DFT results

| Crystal | Symmetry | System | Theory | Remark | Result | experiment |
|---|---|---|---|---|---|---|
| cubic FeNi$_6$Pt | Fm$\bar{3}$m | biaxial ε$_∥$ = +2%, (111) plane | GGA-PBEsol | - | calculated energy band gap 0.0 eV | - |
| Se$_2$W | - | free-standing 2D crystal | optB86b-vdW | - | VBM depth below vacuum 5.3 eV | - |
| monoclinic AlN$_2$Sc | Cm | +3% [001] uniaxial strain | GGA-PBEsol | - | conduction-band effective mass 1.30 m0 | - |
| HfZr4C2N3 | R-3m | - | TPSS | - | near-Fermi-level density of states (DOS, window half-width ≈ 0.2 eV) 0.242 states/eV per atom | - |
| monoclinic SSe$_2$TeZn$_4$ | Pm | biaxial ε$_∥$ = -1.5%, (010) plane | PBE+D4 | - | hole eff. mass (directional harmonic avg.) 0.253 m0 | - |
| L12 FeNi$_3$ | - | biaxial ε$_∥$ = +2%, (001) plane | EAM (force field) | - | atomic volume 11 Å3/atom | unstrained FeNi3 (Pm-3m): volume 11.14 Å³/atom (diffraction) |
| monoclinic Cl$_6$CsGe$_2$Rb | Pm | - | LDA | - | conduction-band effective mass 1.14 m0 | - |
| Ni2In3 | P-3m1 | - | LDA | - | near-Fermi-level density of states (DOS, window half-width ≈ 0.2 eV) 0.322 states/eV per atom | - |
| Co2GeSi | Pmn21 | - | RPBE | - | atomic volume 13 Å3/atom | - |
| tetragonal Pb$_5$Sn | I$\bar{4}$m2 | under an applied pressure of 1 GPa | MS2 | - | near-Fermi-level density of states (DOS, window half-width ≈ 0.2 eV) 0.216 states/eV per atom | - |
| rhombohedral InN$_2$Sc | R$\bar{3}$m | - | GGA-PBEsol | - | static k value 43 | - |
| tetragonal NbRu$_3$Ta$_2$ | P4/mmm | - | GGA-PBEsol | - | atomic volume 16 Å3/atom | - |
| hexagonal Al$_5$W | P6$_3$22 | - | WC | doubtful: it includes the strain energy of another functional's geometry | ΔH$_f$ -0.2 eV atom⁻¹ | - |
| trigonal CdS$_2$Se$_2$Zn$_3$ | P3m1 | - | AM05 | - | calculated E$_g$^dir 0.717 eV | - |
| rhombohedral AgLiO$_6$Ta$_2$ | R3 | - | HSE06@PBE | - | calculated E$_g$^dir 4.326 eV | - |
| Dy3NiGe2 | Pnma | - | GGA-PBE | - | atomic volume 22 Å3/atom | - |
| hexagonal MoP | P6$_3$/mmc | - | r²SCAN | - | atomic volume 14 Å3/atom | MoP (P-6m2): volume 14.35 Å³/atom (diffraction) |
| α-AlLiO$_2$ | R$\bar{3}$m | +1% [0001] uniaxial strain | r2SCAN+D3(BJ) | doubtful | lowest optical phonon frequency at Γ (imaginary shown as negative) 379.3 1/cm | - |
| tetragonal Si$_2$Sn | I$\bar{4}$m2 | biaxial ε$_∥$ = +1.6%, (110) plane | PET-MAD-S 1.6 (machine-learned potential) | without LO-TO splitting | maximum zone-center phonon frequency (no LO-TO splitting) 433 1/cm | - |
| hexagonal S$_3$SeV$_2$ | P$\bar{6}$m2 | P$\bar{6}$m2 ordering, 15% unlike pairs | LDA | - | calculated energy band gap 0.0 eV | - |
| monoclinic SbSe$_5$Ta | Pm | - | PBE0 | - | calculated E$_g$^dir 0.301 eV | - |
| cubic FeHfSe | F$\bar{4}$3m | - | GGA-PBEsol | - | DOS(E$_F$) 0.097 states/eV per atom | - |
| rhombohedral CuIrLu$_4$Zn$_2$ | R$\bar{3}$m | - | GGA-PBEsol | - | ΔH$_f$ -0.5 eV atom⁻¹ | - |
| W2MoSe6 | - | sheet | GFN1-xTB (tight binding) | - | calculated E$_g$^dir 1.735 eV | - |